Relaxed structures from a DFT study of Ru on Ge's site in GeSe2 (I-42d)

They can include metastable forms and reference structures, such as a clean host or a free molecule. Learned potentials proposed many of the starting structures, and made any amorphous part.

A periodic cell (Ge15RuSe32, charge -1, net moment 1 μB), relaxed in HSE06:
48
Lattice="-11.5864 0 0 0 -11.5864 0 -5.7932 -5.7932 9.6418" pbc="T T T"
Ge -5.786 -11.577 0.025
Ge -5.796 -5.785 0.026
Se -10.24 -10.194 1.048
Se -1.365 -1.381 1.048
Se -7.219 -7.249 1.221
Se -1.417 -7.226 1.211
Se -10.178 -4.349 1.215
Se -4.369 -4.336 1.225
Se -7.209 -1.432 1.244
Se -4.367 -10.147 1.261
Ge -11.557 -8.742 2.333
Ge -11.634 -2.833 2.332
Ge -5.803 -8.697 2.444
Ge -5.779 -2.875 2.443
Se -10.12 -13.034 3.525
Se -13.042 -10.132 3.554
Se -10.146 -7.293 3.581
Se -4.348 -7.27 3.635
Se -13.028 -4.284 3.598
Se -7.22 -4.296 3.649
Se -4.317 -13.062 3.66
Se -7.257 -10.094 3.671
Ge -14.431 -8.689 4.791
Ge -8.743 -2.88 4.789
Ge -14.471 -14.503 4.867
Ge -8.707 -8.653 4.853
Se -12.986 -7.213 5.915
Se -10.197 -4.357 5.903
Se -7.312 -13.047 6.029
Se -10.132 -10.121 6.046
Se -4.278 -10.124 6.011
Se -13.042 -13.04 6.056
Se -7.32 -7.178 6.073
Se -4.276 -4.39 6.098
Ge -14.475 -11.581 7.24
Ge -8.702 -11.573 7.239
Ge -8.763 -5.681 7.246
Ge -14.413 -5.883 7.268
Se -12.993 -15.964 8.428
Se -15.939 -13.005 8.427
Se -7.236 -10.146 8.417
Se -10.163 -7.19 8.424
Se -7.437 -15.855 8.543
Se -10.127 -12.997 8.474
Se -13.039 -10.157 8.464
Se -15.724 -7.302 8.568
Ru -5.805 -5.788 9.374
Ge -5.8 -11.575 9.636

A periodic cell (Ge15RuSe32, net moment 2 μB), relaxed in HSE06:
48
Lattice="-11.5864 0 0 0 -11.5864 0 -5.7932 -5.7932 9.6418" pbc="T T T"
Ge -5.795 -11.581 0.03
Ge -5.796 -5.795 0.001
Se -10.268 -10.24 1.141
Se -1.335 -1.355 1.128
Se -7.216 -7.257 1.2
Se -1.441 -7.236 1.182
Se -10.151 -4.352 1.18
Se -4.374 -4.344 1.206
Se -7.223 -1.439 1.236
Se -4.362 -10.159 1.253
Ge -11.595 -8.682 2.379
Ge -5.792 -8.689 2.427
Ge -11.588 -2.9 2.366
Ge -5.792 -2.894 2.422
Se -10.132 -13.061 3.569
Se -4.312 -13.075 3.616
Se -13.021 -10.107 3.611
Se -7.252 -10.091 3.645
Se -10.132 -7.265 3.581
Se -4.34 -7.266 3.627
Se -13.034 -4.318 3.589
Se -7.228 -4.313 3.644
Ge -14.462 -8.687 4.825
Ge -8.695 -8.654 4.842
Ge -14.481 -2.929 4.84
Ge -8.719 -2.896 4.813
Se -13.048 -13.058 6.032
Se -7.287 -13.051 6.028
Se -10.124 -10.122 6.026
Se -4.31 -10.142 6.016
Se -13 -7.238 5.975
Se -10.178 -4.352 5.959
Se -7.302 -7.185 6.064
Se -4.287 -4.397 6.064
Ge -14.48 -11.601 7.22
Ge -8.694 -11.572 7.223
Ge -14.419 -5.848 7.26
Ge -8.753 -5.724 7.252
Se -15.943 -13.019 8.419
Se -10.122 -12.999 8.445
Se -13.042 -10.174 8.435
Se -7.222 -10.151 8.411
Se -13.018 -15.952 8.454
Se -7.382 -15.879 8.544
Se -10.147 -7.203 8.455
Se -15.782 -7.272 8.553
Ru -5.802 -5.79 9.464
Ge -5.794 -11.587 9.626

A periodic cell (Ge15RuSe32), relaxed in HSE06:
48
Lattice="-11.5864 0 0 0 -11.5864 0 -5.7932 -5.7932 9.6418" pbc="T T T"
Ge -5.795 -11.582 0.005
Ge -5.796 -5.794 0.013
Se -10.195 -10.14 1.129
Se -1.408 -1.452 1.134
Se -4.367 -10.155 1.227
Se -7.218 -7.257 1.209
Se -1.424 -7.239 1.194
Se -10.174 -4.347 1.192
Se -4.373 -4.339 1.211
Se -7.221 -1.442 1.206
Ge -11.577 -8.684 2.398
Ge -5.785 -8.69 2.422
Ge -11.606 -2.902 2.396
Ge -5.799 -2.89 2.415
Se -10.135 -13.06 3.579
Se -4.32 -13.061 3.598
Se -13.02 -10.116 3.604
Se -7.243 -10.1 3.631
Se -10.143 -7.259 3.613
Se -4.331 -7.27 3.624
Se -13.032 -4.327 3.62
Se -7.235 -4.309 3.636
Ge -8.707 -14.473 4.821
Ge -14.458 -8.694 4.82
Ge -8.699 -8.677 4.826
Ge -14.482 -2.906 4.822
Se -7.273 -13.051 6.043
Se -13.057 -13.044 6.029
Se -10.122 -10.14 6.018
Se -4.309 -10.131 6.026
Se -13.022 -7.249 6.012
Se -7.283 -7.229 6.035
Se -4.311 -4.351 6.035
Se -10.152 -4.327 6.01
Ge -14.482 -11.594 7.23
Ge -8.694 -11.579 7.228
Ge -14.456 -5.809 7.218
Ge -8.713 -5.76 7.215
Se -13.038 -15.953 8.443
Se -15.939 -13.019 8.425
Se -10.133 -12.998 8.446
Se -13.034 -10.173 8.44
Se -7.237 -10.152 8.421
Se -10.122 -7.202 8.448
Se -7.247 -15.976 8.493
Se -15.917 -7.194 8.47
Ge -5.798 -11.586 9.625
Ru -5.795 -5.803 9.621

A periodic cell (Ge15RuSe32, charge -4, net moment 2 μB), relaxed in HSE06 with forces of up to 0.11 eV/Å left:
48
Lattice="-11.5864 0 0 0 -11.5864 0 -5.7932 -5.7932 9.6418" pbc="T T T"
Ge -5.794 -5.715 0.092
Se -1.315 -1.359 0.918
Se -10.154 -10.161 0.99
Se -4.387 -10.03 1.091
Se -1.37 -7.258 1.141
Se -7.267 -7.214 1.201
Se -10.218 -4.448 1.3
Se -4.321 -4.348 1.332
Se -7.111 -1.426 1.271
Ge -11.456 -8.774 2.237
Ge -11.728 -2.803 2.272
Ge -5.873 -8.729 2.385
Ge -5.624 -2.74 2.542
Se -10.063 -13.042 3.399
Se -13.048 -10.137 3.403
Se -4.37 -7.322 3.539
Se -4.17 -12.954 3.69
Se -7.308 -10.104 3.672
Se -10.213 -7.284 3.658
Se -7.119 -4.21 3.676
Se -13.009 -4.124 3.706
Ge -14.4 -8.71 4.685
Ge -8.766 -2.876 4.745
Ge -8.725 -8.626 4.871
Ge -14.523 -14.496 5.253
Se -13.06 -7.137 5.764
Se -10.195 -4.41 5.81
Se -12.905 -12.713 5.94
Se -7.348 -13.054 6.031
Se -10.145 -10.143 6.035
Se -4.234 -10.047 6.012
Se -7.27 -7.203 6.077
Se -4.903 -5.002 6.856
Ge -14.365 -11.469 7.226
Ge -8.747 -5.683 7.226
Ge -8.701 -11.561 7.252
Ge -14.577 -6.201 7.396
Se -13.079 -16.103 8.284
Se -15.865 -12.973 8.303
Se -10.244 -7.222 8.274
Se -7.193 -10.143 8.388
Se -10.106 -12.946 8.553
Se -13.075 -10.044 8.63
Se -7.625 -15.915 8.672
Se -15.511 -7.612 8.934
Ru -5.656 -5.839 9.031
Ge -17.337 -11.604 9.591
Ge -11.58 -5.782 9.569

A periodic cell (Ge15RuSe32, charge -4), relaxed in HSE06 with forces of up to 0.11 eV/Å left:
48
Lattice="-11.5864 0 0 0 -11.5864 0 -5.7932 -5.7932 9.6418" pbc="T T T"
Ge -5.784 -5.708 0.08
Se -10.239 -10.229 0.83
Se -4.399 -10.031 1.095
Se -1.393 -7.265 1.137
Se -1.268 -1.241 1.059
Se -7.263 -7.193 1.201
Se -10.223 -4.442 1.298
Se -4.305 -4.341 1.308
Se -7.097 -1.44 1.266
Ge -11.519 -8.861 2.191
Ge -11.737 -2.805 2.317
Ge -5.872 -8.711 2.384
Ge -5.607 -2.748 2.543
Se -10.053 -13.059 3.426
Se -13.118 -10.168 3.398
Se -10.198 -7.381 3.549
Se -4.372 -7.305 3.542
Se -4.156 -12.973 3.702
Se -7.297 -10.105 3.659
Se -7.107 -4.217 3.67
Se -13.008 -4.138 3.734
Ge -2.826 -8.699 4.697
Ge -8.734 -2.874 4.758
Ge -8.722 -8.647 4.872
Ge -14.503 -14.493 5.289
Se -13.053 -7.138 5.767
Se -10.187 -4.4 5.814
Se -12.889 -12.69 5.936
Se -7.318 -13.052 6.048
Se -10.158 -10.148 6.041
Se -4.251 -10.026 6.035
Se -7.268 -7.14 6.02
Se -4.902 -4.954 6.873
Ge -8.7 -11.563 7.244
Ge -14.363 -11.458 7.216
Ge -8.745 -5.658 7.228
Ge -14.59 -6.186 7.386
Se -13.102 -16.098 8.315
Se -15.851 -12.971 8.308
Se -10.218 -7.208 8.291
Se -7.189 -10.163 8.401
Se -10.106 -12.944 8.542
Se -13.07 -10.044 8.626
Se -7.596 -15.901 8.671
Se -15.532 -7.605 8.928
Ru -5.669 -5.871 9.047
Ge -17.329 -11.622 9.605
Ge -11.581 -5.779 9.574

A periodic cell (Ge15RuSe32, charge -1, net moment 3 μB), relaxed in HSE06:
48
Lattice="-11.5864 0 0 0 -11.5864 0 -5.7932 -5.7932 9.6418" pbc="T T T"
Ge -5.767 -11.566 0.045
Ge -5.776 -5.773 0.008
Se -10.088 -9.987 1.021
Se -1.463 -1.536 1.044
Se -7.194 -7.241 1.2
Se -1.406 -7.187 1.185
Se -10.156 -4.353 1.182
Se -4.353 -4.322 1.211
Se -4.334 -10.141 1.271
Se -7.201 -1.419 1.258
Ge -11.492 -8.64 2.308
Ge -11.659 -2.91 2.316
Ge -5.766 -8.667 2.434
Ge -5.774 -2.88 2.438
Se -10.161 -13.075 3.506
Se -12.964 -10.066 3.523
Se -10.14 -7.207 3.638
Se -4.301 -7.241 3.615
Se -7.225 -4.301 3.637
Se -4.303 -13.084 3.663
Se -7.224 -10.044 3.678
Se -12.998 -4.344 3.656
Ge -14.385 -8.661 4.777
Ge -8.743 -2.882 4.781
Ge -8.688 -8.605 4.853
Ge -14.452 -2.942 4.864
Se -13.021 -13.031 6.023
Se -7.299 -13.026 5.974
Se -10.117 -10.105 6.008
Se -4.247 -10.105 5.968
Se -12.969 -7.207 5.97
Se -10.148 -4.341 5.979
Se -7.283 -7.177 6.1
Se -4.257 -4.38 6.117
Ge -14.452 -11.568 7.2
Ge -8.685 -11.556 7.196
Ge -14.404 -5.861 7.306
Ge -8.702 -5.685 7.302
Se -12.966 -15.943 8.444
Se -15.926 -12.988 8.372
Se -10.102 -12.974 8.448
Se -13.026 -10.151 8.448
Se -7.207 -10.135 8.365
Se -10.14 -7.181 8.447
Se -7.335 -15.877 8.579
Se -15.759 -7.253 8.592
Ge -5.78 -11.565 9.593
Ru -17.351 -5.78 9.619

A periodic cell (Ge15RuSe32, charge +2), relaxed in DD-RSH-CAM with forces of up to 0.15 eV/Å left:
48
Lattice="-11.5864 0 0 0 -11.5864 0 -5.7932 -5.7932 9.6418" pbc="T T T"
Ge -5.809 -11.576 0
Se -1.43 -7.305 1.138
Se -10.239 -10.275 1.239
Se -4.369 -10.15 1.195
Se -7.213 -7.249 1.199
Se -10.148 -4.313 1.162
Se -4.382 -4.338 1.206
Se -7.238 -1.436 1.185
Se -1.367 -1.37 1.217
Ge -5.782 -8.679 2.4
Ge -5.801 -2.878 2.391
Ge -11.622 -8.651 2.47
Ge -11.55 -2.951 2.458
Se -4.319 -13.023 3.556
Se -7.226 -10.116 3.603
Se -10.108 -7.253 3.583
Se -4.32 -7.272 3.604
Se -13.082 -4.334 3.573
Se -7.232 -4.295 3.623
Se -10.167 -13.057 3.662
Se -12.983 -10.13 3.692
Ge -8.664 -14.465 4.84
Ge -2.914 -14.454 4.788
Ge -8.682 -8.703 4.802
Ge -2.915 -8.706 4.832
Se -4.334 -4.378 5.942
Se -13.071 -13.056 6.026
Se -10.093 -10.137 6.021
Se -4.329 -10.143 6.05
Se -7.277 -7.187 5.967
Se -7.244 -13.059 6.085
Se -13.057 -7.284 6.063
Se -10.13 -4.292 6.053
Ge -14.478 -11.598 7.242
Ge -8.75 -5.816 7.186
Ge -14.443 -5.748 7.163
Ge -8.676 -11.567 7.251
Se -7.14 -16.016 8.443
Se -15.929 -13.023 8.448
Se -10.12 -12.99 8.445
Se -13.031 -10.167 8.424
Se -7.206 -10.139 8.442
Se -16.049 -7.149 8.368
Se -13.099 -15.934 8.485
Se -10.107 -7.22 8.486
Ge -17.369 -11.59 9.634
Ge -11.591 -11.582 9.641
Ru -5.796 -5.813 9.636

A periodic cell (Ge15RuSe32, charge +1, net moment 1 μB), relaxed in DD-RSH-CAM with forces of up to 0.15 eV/Å left:
48
Lattice="-11.5864 0 0 0 -11.5864 0 -5.7932 -5.7932 9.6418" pbc="T T T"
Ge -5.793 -11.576 0.003
Ge -5.794 -5.79 0.001
Ru -11.577 -0.009 0.002
Se -10.218 -10.2 1.21
Se -4.364 -10.146 1.211
Se -1.433 -7.258 1.168
Se -7.211 -7.247 1.203
Se -10.153 -4.324 1.168
Se -4.38 -4.337 1.206
Se -7.225 -1.434 1.192
Se -1.368 -1.404 1.196
Ge -11.615 -8.651 2.44
Ge -5.782 -8.68 2.409
Ge -11.551 -2.926 2.437
Ge -5.795 -2.877 2.399
Se -10.126 -13.061 3.633
Se -4.308 -13.037 3.567
Se -7.237 -10.107 3.605
Se -10.123 -7.253 3.594
Se -4.33 -7.264 3.614
Se -13.043 -4.327 3.593
Se -7.219 -4.298 3.63
Se -13.015 -10.102 3.655
Ge -8.672 -14.476 4.839
Ge -14.489 -8.685 4.837
Ge -8.688 -8.69 4.806
Ge -2.892 -2.88 4.794
Se -13.063 -13.034 6.017
Se -10.1 -10.139 6.015
Se -13.047 -7.255 6.047
Se -7.278 -7.223 6.001
Se -10.125 -4.316 6.042
Se -4.315 -4.343 5.981
Se -7.254 -13.053 6.068
Se -4.322 -10.125 6.051
Ge -14.478 -11.591 7.235
Ge -8.679 -11.569 7.24
Ge -8.723 -5.804 7.204
Ge -14.443 -5.748 7.19
Se -15.933 -13.012 8.437
Se -10.125 -12.99 8.44
Se -13.032 -10.167 8.432
Se -7.22 -10.142 8.434
Se -15.98 -7.148 8.409
Se -7.178 -16.01 8.46
Se -13.048 -15.934 8.464
Se -10.11 -7.214 8.472
Ge -5.79 -11.582 9.63

A periodic cell (Ge15RuSe32, charge -3, net moment 1 μB), relaxed in DD-RSH-CAM:
48
Lattice="-11.5864 0 0 0 -11.5864 0 -5.7932 -5.7932 9.6418" pbc="T T T"
Ge -5.789 -5.701 0.08
Se -10.246 -10.207 0.943
Se -1.236 -1.285 1.001
Se -4.392 -10.013 1.087
Se -1.431 -7.253 1.119
Se -7.256 -7.192 1.203
Se -10.211 -4.461 1.293
Se -4.316 -4.343 1.318
Se -7.084 -1.425 1.269
Ge -11.593 -8.803 2.226
Ge -11.678 -2.817 2.309
Ge -5.877 -8.717 2.374
Ge -5.606 -2.74 2.538
Se -10.041 -13.041 3.43
Se -13.105 -10.179 3.427
Se -10.22 -7.36 3.545
Se -4.364 -7.329 3.536
Se -7.313 -10.117 3.631
Se -4.147 -12.951 3.665
Se -7.09 -4.199 3.692
Se -13.001 -4.119 3.699
Ge -2.846 -8.72 4.711
Ge -8.745 -8.667 4.83
Ge -8.732 -2.871 4.763
Ge -14.54 -14.502 5.219
Se -13.057 -7.15 5.758
Se -10.176 -4.394 5.829
Se -7.334 -13.035 6.041
Se -12.936 -12.748 5.957
Se -10.154 -10.14 6.037
Se -7.3 -7.185 5.985
Se -4.255 -10.029 6.063
Se -4.89 -4.998 6.924
Ge -14.372 -11.475 7.235
Ge -8.702 -11.548 7.249
Ge -8.743 -5.695 7.208
Ge -14.535 -6.2 7.387
Se -13.074 -16.109 8.297
Se -15.878 -12.961 8.322
Se -10.214 -7.215 8.299
Se -7.197 -10.141 8.405
Se -10.12 -12.928 8.528
Se -7.598 -15.92 8.646
Se -13.063 -10.044 8.603
Se -15.49 -7.569 8.965
Ru -5.605 -5.814 9.092
Ge -17.349 -11.606 9.601
Ge -11.56 -5.779 9.582

A periodic cell (Ge15RuSe32, charge -4), relaxed in DD-RSH-CAM:
48
Lattice="-11.5864 0 0 0 -11.5864 0 -5.7932 -5.7932 9.6418" pbc="T T T"
Ge -5.786 -5.705 0.093
Se -10.248 -10.215 0.836
Se -4.409 -10.03 1.062
Se -1.264 -1.259 1.06
Se -1.387 -7.262 1.156
Se -7.256 -7.195 1.216
Se -7.084 -1.441 1.25
Se -10.231 -4.437 1.326
Se -4.304 -4.348 1.327
Ge -11.527 -8.876 2.189
Ge -11.727 -2.788 2.337
Ge -5.879 -8.738 2.374
Ge -5.593 -2.731 2.537
Se -10.044 -13.029 3.43
Se -13.121 -10.193 3.383
Se -4.366 -7.341 3.519
Se -10.21 -7.407 3.558
Se -4.169 -12.947 3.711
Se -7.3 -10.123 3.658
Se -7.106 -4.187 3.658
Se -13.011 -4.1 3.76
Ge -2.823 -8.723 4.685
Ge -8.734 -2.859 4.752
Ge -8.719 -8.662 4.874
Ge -14.51 -14.459 5.307
Se -13.068 -7.15 5.757
Se -10.178 -4.405 5.784
Se -12.89 -12.67 5.97
Se -4.24 -10.036 6.037
Se -7.264 -7.14 5.998
Se -7.326 -13.049 6.058
Se -10.15 -10.158 6.052
Se -4.901 -4.988 6.831
Ge -8.739 -5.657 7.204
Ge -8.693 -11.559 7.265
Ge -14.36 -11.443 7.251
Ge -14.605 -6.207 7.371
Se -13.106 -16.116 8.274
Se -15.847 -12.955 8.335
Se -10.216 -7.203 8.263
Se -7.187 -10.155 8.42
Se -7.602 -15.907 8.647
Se -10.104 -12.938 8.558
Se -13.073 -10.026 8.66
Se -15.511 -7.608 8.931
Ru -5.683 -5.879 9.026
Ge -11.585 -5.782 9.544
Ge -17.33 -11.61 9.627

A periodic cell (Ge15RuSe32, charge -1, net moment 1 μB), relaxed in DD-RSH-CAM with forces of up to 0.14 eV/Å left:
48
Lattice="-11.5864 0 0 0 -11.5864 0 -5.7932 -5.7932 9.6418" pbc="T T T"
Ge -5.788 -11.571 0.025
Ge -5.801 -5.784 0.042
Se -1.37 -1.39 1.046
Se -10.242 -10.197 1.055
Se -7.218 -7.251 1.235
Se -1.423 -7.23 1.194
Se -10.197 -4.344 1.203
Se -4.379 -4.337 1.243
Se -7.197 -1.435 1.25
Se -4.366 -10.147 1.261
Ge -11.563 -8.74 2.318
Ge -11.639 -2.829 2.327
Ge -5.799 -8.7 2.448
Ge -5.778 -2.868 2.461
Se -10.123 -13.034 3.525
Se -13.042 -10.12 3.549
Se -10.143 -7.305 3.563
Se -4.349 -7.271 3.637
Se -13.028 -4.276 3.594
Se -4.312 -13.055 3.669
Se -7.25 -10.095 3.677
Se -7.216 -4.298 3.658
Ge -14.423 -8.678 4.793
Ge -8.713 -8.661 4.847
Ge -8.754 -2.889 4.787
Ge -14.476 -2.926 4.868
Se -12.987 -7.203 5.92
Se -10.203 -4.364 5.907
Se -7.337 -13.048 6.025
Se -10.146 -10.122 6.037
Se -4.256 -10.114 6.02
Se -13.045 -13.05 6.058
Se -7.324 -7.181 6.054
Se -4.274 -4.402 6.114
Ge -14.461 -11.58 7.243
Ge -8.713 -11.565 7.233
Ge -8.762 -5.691 7.237
Ge -14.4 -5.878 7.284
Se -12.981 -15.946 8.424
Se -15.942 -12.997 8.406
Se -7.235 -10.152 8.405
Se -10.17 -7.184 8.423
Se -7.433 -15.865 8.522
Se -10.129 -12.981 8.48
Se -13.041 -10.154 8.482
Se -15.689 -7.307 8.582
Ru -5.787 -5.796 9.373
Ge -5.802 -11.58 9.624

A periodic cell (Ge15RuSe32, charge -2, net moment 2 μB), relaxed in DD-RSH-CAM:
48
Lattice="-11.5864 0 0 0 -11.5864 0 -5.7932 -5.7932 9.6418" pbc="T T T"
Ge -5.791 -5.713 0.047
Se -10.189 -10.158 0.995
Se -1.24 -1.306 0.994
Se -4.366 -10.027 1.103
Se -1.433 -7.277 1.123
Se -7.238 -7.209 1.182
Se -10.213 -4.455 1.287
Se -4.347 -4.329 1.282
Se -7.117 -1.389 1.255
Ge -11.612 -8.795 2.267
Ge -11.66 -2.838 2.336
Ge -5.835 -8.69 2.372
Ge -5.661 -2.759 2.505
Se -10.047 -13.054 3.45
Se -13.073 -10.184 3.504
Se -10.204 -7.349 3.521
Se -4.341 -7.291 3.548
Se -4.175 -12.96 3.597
Se -7.27 -10.113 3.603
Se -13.019 -4.154 3.67
Se -7.109 -4.227 3.678
Ge -2.864 -8.711 4.734
Ge -8.719 -8.672 4.792
Ge -8.713 -2.875 4.772
Ge -14.626 -14.547 5.137
Se -13.07 -7.153 5.817
Se -10.163 -4.392 5.847
Se -13.025 -12.825 5.928
Se -7.317 -13.016 6.024
Se -10.124 -10.122 6.018
Se -7.306 -7.186 5.974
Se -4.279 -10.026 6.068
Se -4.864 -4.944 7.027
Ge -8.698 -11.551 7.238
Ge -14.409 -11.504 7.22
Ge -8.75 -5.729 7.203
Ge -14.477 -6.127 7.428
Se -13.035 -16.062 8.345
Se -15.899 -12.972 8.34
Se -10.195 -7.236 8.324
Se -7.207 -10.144 8.414
Se -10.136 -12.941 8.482
Se -13.059 -10.074 8.542
Se -7.526 -15.915 8.568
Se -15.564 -7.511 8.958
Ru -5.606 -5.793 9.199
Ge -5.778 -11.607 9.607
Ge -11.533 -5.78 9.596

A periodic cell (Ge15RuSe32, net moment 2 μB), relaxed in DD-RSH-CAM:
48
Lattice="-11.5864 0 0 0 -11.5864 0 -5.7932 -5.7932 9.6418" pbc="T T T"
Ge -5.794 -11.582 0.027
Se -10.276 -10.243 1.145
Se -1.328 -1.351 1.134
Se -7.206 -7.256 1.2
Se -1.431 -7.236 1.182
Se -10.161 -4.353 1.182
Se -4.384 -4.345 1.207
Se -7.214 -1.44 1.237
Se -4.372 -10.158 1.255
Ge -11.601 -8.692 2.379
Ge -5.792 -8.688 2.433
Ge -11.581 -2.89 2.366
Ge -5.792 -2.894 2.428
Se -10.127 -13.057 3.571
Se -4.316 -13.074 3.62
Se -13.025 -10.11 3.611
Se -7.249 -10.093 3.647
Se -10.134 -7.275 3.569
Se -4.341 -7.264 3.628
Se -13.032 -4.308 3.576
Se -7.228 -4.315 3.643
Ge -14.463 -8.684 4.82
Ge -8.696 -8.657 4.834
Ge -14.479 -2.926 4.832
Ge -8.717 -2.897 4.809
Se -13.058 -13.058 6.034
Se -7.297 -13.048 6.026
Se -10.115 -10.121 6.028
Se -4.3 -10.143 6.014
Se -13.01 -7.235 5.978
Se -10.168 -4.354 5.957
Se -7.316 -7.184 6.062
Se -4.274 -4.397 6.061
Ge -14.479 -11.6 7.226
Ge -8.695 -11.572 7.229
Ge -14.417 -5.845 7.269
Ge -8.756 -5.726 7.26
Se -15.941 -13.02 8.419
Se -10.123 -13.001 8.445
Se -13.042 -10.173 8.436
Se -7.224 -10.151 8.413
Se -13.013 -15.95 8.454
Se -7.394 -15.881 8.544
Se -10.15 -7.206 8.455
Se -15.77 -7.271 8.556
Ru -5.802 -5.791 9.458
Ge -11.589 -11.589 9.637
Ge -5.794 -11.588 9.619

A periodic cell (Ge15RuSe32), relaxed in DD-RSH-CAM with forces of up to 0.11 eV/Å left:
48
Lattice="-11.5864 0 0 0 -11.5864 0 -5.7932 -5.7932 9.6418" pbc="T T T"
Ge -5.794 -11.582 0.006
Ge -5.796 -5.794 0.012
Se -10.201 -10.147 1.138
Se -1.402 -1.446 1.141
Se -4.372 -10.155 1.229
Se -7.213 -7.257 1.209
Se -1.419 -7.237 1.191
Se -10.179 -4.35 1.19
Se -4.378 -4.34 1.212
Se -7.215 -1.443 1.208
Ge -11.583 -8.687 2.395
Ge -5.785 -8.689 2.425
Ge -11.599 -2.897 2.392
Ge -5.798 -2.891 2.418
Se -10.131 -13.063 3.583
Se -4.321 -13.063 3.601
Se -13.024 -10.112 3.608
Se -7.243 -10.098 3.632
Se -10.145 -7.267 3.605
Se -4.334 -7.27 3.626
Se -13.03 -4.319 3.611
Se -7.233 -4.308 3.638
Ge -8.706 -14.476 4.821
Ge -14.461 -8.69 4.822
Ge -8.702 -8.679 4.823
Ge -14.479 -2.904 4.819
Se -13.061 -13.043 6.029
Se -7.279 -13.049 6.042
Se -10.119 -10.141 6.019
Se -4.303 -10.133 6.026
Se -13.029 -7.248 6.017
Se -7.29 -7.232 6.033
Se -10.146 -4.33 6.011
Se -4.304 -4.349 6.032
Ge -14.481 -11.593 7.233
Ge -8.694 -11.579 7.23
Ge -14.457 -5.804 7.223
Ge -8.713 -5.765 7.219
Se -13.036 -15.953 8.445
Se -15.937 -13.019 8.424
Se -10.133 -12.997 8.448
Se -13.033 -10.174 8.44
Se -7.237 -10.152 8.419
Se -7.244 -15.982 8.481
Se -15.917 -7.188 8.463
Se -10.123 -7.202 8.451
Ge -5.798 -11.586 9.619
Ru -5.795 -5.803 9.619

A periodic cell (Ge15RuSe32, charge -4, net moment 2 μB), relaxed in DD-RSH-CAM:
48
Lattice="-11.5864 0 0 0 -11.5864 0 -5.7932 -5.7932 9.6418" pbc="T T T"
Ge -5.787 -5.716 0.079
Se -10.151 -10.136 1.014
Se -1.332 -1.368 0.952
Se -4.412 -10.038 1.098
Se -1.362 -7.26 1.13
Se -7.253 -7.214 1.193
Se -10.222 -4.465 1.294
Se -4.329 -4.344 1.322
Se -7.087 -1.434 1.268
Ge -11.458 -8.768 2.248
Ge -11.733 -2.82 2.276
Ge -5.873 -8.72 2.396
Ge -5.615 -2.743 2.551
Se -10.069 -13.062 3.397
Se -13.059 -10.12 3.4
Se -4.368 -7.303 3.535
Se -4.155 -12.966 3.694
Se -7.301 -10.1 3.678
Se -10.225 -7.277 3.664
Se -7.115 -4.218 3.675
Se -13.002 -4.13 3.717
Ge -2.825 -8.701 4.684
Ge -8.753 -2.871 4.743
Ge -8.736 -8.631 4.861
Ge -14.504 -14.495 5.261
Se -13.073 -7.139 5.772
Se -10.19 -4.385 5.815
Se -12.897 -12.708 5.941
Se -7.343 -13.05 6.033
Se -10.146 -10.148 6.036
Se -4.237 -10.046 6.004
Se -7.299 -7.189 6.067
Se -4.896 -5.001 6.85
Ge -8.704 -11.563 7.247
Ge -14.357 -11.459 7.213
Ge -8.766 -5.678 7.228
Ge -14.579 -6.191 7.406
Se -13.089 -16.088 8.31
Se -15.854 -12.962 8.291
Se -10.24 -7.23 8.287
Se -7.182 -10.152 8.372
Se -10.105 -12.95 8.545
Se -13.066 -10.048 8.621
Se -7.631 -15.919 8.661
Se -15.495 -7.623 8.926
Ru -5.679 -5.872 9.025
Ge -17.331 -11.612 9.579
Ge -11.58 -5.782 9.563

A periodic cell (Ge15RuSe32, charge -1, net moment 3 μB), relaxed in DD-RSH-CAM:
48
Lattice="-11.5864 0 0 0 -11.5864 0 -5.7932 -5.7932 9.6418" pbc="T T T"
Ge -5.765 -11.566 0.048
Ge -5.775 -5.774 0.009
Se -10.091 -9.976 1.036
Se -1.463 -1.551 1.052
Se -7.195 -7.239 1.197
Se -1.401 -7.178 1.185
Se -10.163 -4.363 1.188
Se -4.356 -4.322 1.209
Se -4.349 -10.14 1.284
Se -7.188 -1.418 1.266
Ge -11.496 -8.634 2.312
Ge -11.658 -2.915 2.319
Ge -5.771 -8.658 2.438
Ge -5.77 -2.885 2.442
Se -10.164 -13.079 3.505
Se -12.962 -10.066 3.521
Se -10.136 -7.211 3.637
Se -4.297 -7.244 3.615
Se -7.228 -4.3 3.633
Se -4.303 -13.094 3.669
Se -7.227 -10.035 3.68
Se -13 -4.345 3.657
Ge -14.379 -8.658 4.776
Ge -8.744 -2.885 4.777
Ge -8.686 -8.6 4.86
Ge -14.451 -2.947 4.869
Se -13.026 -13.034 6.024
Se -7.305 -13.028 5.969
Se -10.111 -10.103 6.009
Se -4.241 -10.102 5.96
Se -12.97 -7.208 5.976
Se -10.149 -4.337 5.979
Se -7.281 -7.173 6.107
Se -4.262 -4.381 6.12
Ge -14.45 -11.563 7.194
Ge -8.686 -11.56 7.192
Ge -14.402 -5.855 7.305
Ge -8.708 -5.684 7.299
Se -12.954 -15.947 8.438
Se -15.923 -12.981 8.362
Se -10.103 -12.971 8.447
Se -13.022 -10.156 8.446
Se -7.209 -10.144 8.359
Se -10.149 -7.178 8.438
Se -7.346 -15.876 8.569
Se -15.746 -7.254 8.582
Ge -5.778 -11.565 9.585
Ru -17.351 -5.779 9.62
